DFT results

Compound & Space group & Case & observed & Functional & K$_{0}$ [GPa] \\
\hline
Mn2PdNiSb2 & R3m & - & - & MACE-MPA-0 (machine-learned potential) & 97 \\
MgTaCo$_{2}$ & Fm-3m & - & - & PET-OMat-S (machine-learned potential) & 165 \\
In$_{3}$AsS$_{3}$ & P2$_{1}$/m & - & - & PBEsol & 54 \\
LiTiRhSn & F-43m & - & - & MACE-MPA-0 (machine-learned potential) & 148 \\
FeMnCo$_{2}$Pt$_{8}$ & P-31m & - & - & MACE-MPA-0 (machine-learned potential) & 233 \\
GdPt$_{3}$Ge & P4mm & using the ScPt$_{3}$Ge cell parameters & - & r²SCAN & 149 \\
WMoN$_{2}$ & P-6m2 & - & - & PBEsol & 386 \\
Ni$_{5}$CuIn$_{9}$ & P31m & - & - & PBEsol & 107 \\
Mn$_{3}$Co & P6$_{3}$/mmc & pressurized to 2 GPa & - & SevenNet-l3i5 (machine-learned potential) & 353 \\
Co$_{2}$FePtNi$_{2}$ & P4mm & - & - & MACE-MPA-0 (machine-learned potential) & 202 \\
FeCo$_{3}$Pt$_{3}$ & R3m & - & - & MACE-MPA-0 (machine-learned potential) & 214 \\
Ta$_{2}$FeSi$_{2}$ & P4/mbm & - & - & r²SCAN & 230 \\
TiCo$_{3}$Al$_{2}$ & P4/mmm & - & - & MACE-MPA-0 (machine-learned potential) & 173 \\
rock-salt NbC & Fm-3m & - & bulk modulus = 281 GPa (powder, synchrotron X-ray diffraction in a diamond anvil cell to 38 GPa) & PET-MAD-S 1.6 (machine-learned potential) & 213 \\
TiIrGe & P-62m & - & - & PBEsol & 215 \\
Ca$_{2}$Se$_{3}$ & P-1 & - & - & PET-OMAD-S (machine-learned potential) & 45 \\